compound & symmetry & case & theory & remark & result & measured \\
\hline
scandium monogermanide & No. 63 & - & DFT-r2SCAN & doubtful & mean magnitude of the group velocity on the Fermi surface 4.802 10⁵ m/s & - \\
titanium diantimonide & No. 140 & - & DFT-r2SCAN & - & volume per atom 21.7 Å³ per atom & volume 21.42 Å³/atom (293 K, diffraction) \\
antifluorite sodium selenide & - & at 0.5 GPa & vdW-DF & - & conduction-band effective mass 0.26 m0 & - \\
RuMo3N4 & P-6m2 & - & RPBE & doubtful: it includes the strain energy of another functional's geometry & ΔHf -0.11 eV atom⁻¹ & - \\
Ti2CN & No. 166 & - & DFT-PBEsol & - & electrical resistivity at 300 K 12.1 μΩ·cm & - \\
indium aluminum phosphide InAl3P4 & No. 115 & - & DFT-PBEsol & - & incompressibility 82 GPa & - \\
ScAgS2 & P3m1 & - & PBE0 & - & computed min. direct gap 3.642 eV & - \\
SrMg2Sb2 & P-3m1 & - & DFT-PBEsol & - & computed min. direct gap 1.515 eV & - \\